Computed values

[MACE-MPA-0 (machine-learned potential)] Y₂B₃C (space group Imm2): volume = 11.2 Å^3/atom
[r²SCAN] Zr₂TiC₃ (space group I4/mmm): volume = 12.2 Å^3/atom
[r²SCAN] BaAl2Se4 (space group Cccm): volume = 29.3 Å^3/atom
[AM05] Al₅PAsSb₃ (space group R3m): volume = 26.2 Å^3/atom
[r²SCAN] SrPdCuGe₂ (space group I4̄m2), at 8 gigapascals: volume = 17.8 Å^3/atom
[SevenNet-0 (machine-learned potential)] V2NiPt2Pd (space group Pmm2) (remark: doubtful: it relaxed to a cell whose proportions differ from the given one's by over 8%): volume = 13.8 Å^3/atom
[PET-OMat-S (machine-learned potential)] Ti₂Co₂Al (space group Immm): volume = 13.8 Å^3/atom
[MS-B86bl] KNO₂ (potassium nitrite) (space group Cm): volume = 20.9 Å^3/atom [expt.: volume 18.41 Å³/atom (diffraction)]
[LAK] MoPt (space group Pmma), under uniaxial strain of +1% in the [001] direction: volume = 15.7 Å^3/atom
[LDA] Cu₂InBTe₂Se₂ (space group P1): volume = 22.2 Å^3/atom
[PET-MAD-S 1.6 (machine-learned potential)] BaSc2As2 (space group I4/mmm): volume = 26.8 Å^3/atom
[PBEsol] AgCuIn (space group I4mm), -4.5% isotropic strain within the (100) plane: volume = 16.4 Å^3/atom